Simulation summary

| Compound | Symmetry | System | Method | Calculated band gap [eV] | measured |
|---|---|---|---|---|---|
| Au2CuSc3 | P4/mmm | (1 1 0) slab, 9.4 Å thin film | HSE12s | 0.00 | - |
| Al3Hf3NiPt2 | P-62m | - | r2SCAN meta-GGA | 0.00 | - |
| L21 InPd2Sc | - | (1 1 0) slab, 9.2 Å thin film | HSE06 hybrid DFT | 0.00 | - |
| Br2Cl4Rb2Zr | I4/m | (1 0 1) slab, 17.9 Å thin film | HSE06 hybrid DFT | 4.60 | bulk Br2Cl4Rb2Zr (alloy, Fm-3m): optical gap 3.78 eV (optical band gap) |